Computed values

crystal, space group, system, method, remark, result, experiment
MnVAs, P4/nmm, under biaxial strain of +1.5% in the (100) plane, GGA-PBEsol, "doubtful: the cells may differ in a second way, such as a distortion that only some of them made, so their differences needn't come from the stated change", net magnetic moment μ 0.7 μ_B/atom, -
AlIn3P3As, Amm2, -, GGA-PBE, -, formation enthalpy -0.1 eV atom⁻¹, -
W5Mo2, Fmmm, -1.5% biaxial strain in the (001) plane, GGA-PBE, -, lattice constant a 3.131 Å; b lattice parameter 4.426 Å; unit-cell edge length c 31.89 Å; density 16.70 g cm⁻³; nearest-neighbor distance averaged over all atoms 2.711 Å; shortest Mo–neighbor distance in the first coordination shell 2.711 Å, -
H12CrN4Cl2I, C2/m, -, GGA-PBEsol, -, formation enthalpy -0.7 eV atom⁻¹, -
W3ZrSi8, Amm2, -, GGA-PBE, -, volume 15 Å3/atom, -
Mo2SSe3, P3m1, "+3% (0001) biaxial strain, out-of-plane dimension fixed", rev-vdW-DF2, -, computed bandgap 0.4 eV, -
NiPd, R-3m, under biaxial strain of +1.5% in the (0001) plane, GGA-PBEsol, -, density of states at the Fermi level 1.727 states/eV per atom; mean carrier speed at the Fermi energy 2.749 10⁵ m/s; degree of spin polarisation around EF -83.22 %; highest spin moment of any atom 0.835 μB, -
AlGa3N4, Pm, -, DFT-LDA, -, harmonic average of the effective mass of holes over crystal directions 0.601 m_0, -
SnSiO4, Pnc2, -, GGA-PBEsol, -, lowest optical phonon frequency at Γ (imaginary shown as negative) 161.7 cm^-1; mean electronic dielectric constant ε∞ 4.173; isotropically averaged refractive index n(λ → ∞) 2.043, -
Ga3PAs2, P3m1, under biaxial strain of +1.5% in the (0001) plane, PBE0@PBE, -, computed bandgap 1.7 eV, -
Pb2GeS3, P-3m1, under biaxial strain of -2.4% in the (0001) plane, SevenNet-l3i5 (machine-learned potential), -, ΔE vs. the undeformed cell 7.090 meV/atom; average in-plane stress (σxx + σyy)/2 (tensile > 0) -1.917 GPa, -
Pt3Nb, Pm-3m, -, GGA-PBEsol, -, volume 15 Å3/atom, Pt3Nb (P21/m): volume 15.35 Å³/atom (diffraction)
Si2N2O, Cmc21, +3% biaxial strain in the (010) plane, GGA-PBEsol, -, computed bandgap 4.3 eV, -
WS2, P21/c, -3% uniaxial strain along [001], PET-OMAD-S (machine-learned potential), -, volume 16 Å3/atom, unstrained WS2 (R3m): volume 17.74 Å³/atom (diffraction)
PbGeZrTiO6, Pmm2, -, GGA-PBEsol, without LO-TO splitting, highest phonon wavenumber at q = 0 (without LO–TO splitting) 782 cm^-1, -
Sr2SnNbO6, P4/mmm, -, MACE-MPA-0 (machine-learned potential), -, lowest optical phonon frequency at Γ (imaginary shown as negative) -140.6 cm^-1, -
GeSi2O6, C222, uniaxial [001] strain of +1.6%, GGA-PBE, doubtful: the differences between the cells may be largely numerical noise or rounding, electron effective mass 0.54 m_0, -
Zn4MgSe5, R3m, -, PET-OMat-S (machine-learned potential), -, Hill-averaged shear modulus GH 24.28 GPa; E_VRH 63.19 GPa; stiffness matrix element C11 91.76 GPa; stiffness matrix element C12 36.31 GPa; stiffness matrix element C13 30.44 GPa; stiffness matrix element C33 99.33 GPa, -
K4AgAuP2, Cm, -, GGA-PBE, doubtful, harmonic average of the effective mass of holes over crystal directions 1.882 m_0, -
Zr3Si3N8, R3, -, GGA-PBEsol, -, computed bandgap 2.4 eV, -
Na2Mg3P2S, P4/mmm, -, GGA-PBEsol, -, formation enthalpy -0.6 eV atom⁻¹, -
GaIn3O6, R3, -, PBE+D3(BJ), -, volume 12 Å3/atom, -
ε-cobalt monosilicide, -, -, rev-vdW-DF2, -, lowest optical phonon frequency at Γ (imaginary shown as negative) 183.0 cm^-1, -
Al2NP, P3m1, -, GGA-PBE, -, incompressibility 111 GPa, -